When Au₄Ti in I4/m is calculated with GGA-PBE, the shear modulus is 39.8 GPa and the Young's modulus is 110 GPa.
When CsCaFeTe3 in Cmcm is calculated with r²SCAN, the net magnetic moment is 0.00 μB/atom.
Measurements on SiO2 (P41212) find a volume of 14.27 Å³/atom (diffraction). When alpha-cristobalite SiO₂ in P4₁2₁2 is calculated with r²SCAN, the volume is 14.3 Å³/atom.
When Lu2CdO4 in Fd-3m is calculated with HSE, the volume is 14.7 Å³/atom.
We ran r²SCAN on Li2BaMg2Ge2 in R-3m and found that its net magnetic moment is 0.00 μB/atom.
We ran HSE on SrHgO2 in P63/mmc and found that its theoretical least direct gap is 4.01 eV.
When GdRu2B2 in Fddd is calculated with r²SCAN, the largest atomic moment is 7.01 μB, the magnetisation is 1.14 T, the size of the spin polarisation at Fermi level is 10 % and the lead of parallel spins over the best other order is 1 meV per magnetic atom.
We ran r²SCAN on TaSiSe in P4/nmm and found that its density is 8.37 g/cm³, its energy above competing phases is 66 meV/atom, its cohesive energy is 5.68 eV/atom and its states at Fermi level is 0.35 per eV per atom.
When SrBaAsI in R3m (gap: G0W0, wavelength: 450, thickness: 500) is calculated with G0W0@r2SCAN, the theoretical band gap by G0W0 to which the spectrum is moved is 2.59 eV.
We ran r²SCAN on Y2AuBi in I4/mmm and found that its formation energy is -0.74 eV/atom.
When ZrHf₄Te₂S₈ in P3m1 is calculated with r²SCAN, the volume is 25.3 Å³/atom.
When Na2O in Fm-3m (element: Na, temperature: 600, vacancies: 0) is calculated with PET-MAD, by classical dynamics (remark: an upper limit), the log10 of Na's tracer diffusion coefficient (or its upper limit) at 600 K in the perfect crystal, in dynamics under a universal potential is -8.40 cm²/s and the log10 of Na's ionic conductivity (or its upper limit) at 600 K in the perfect crystal, in dynamics under a universal potential is -3.25 S/cm.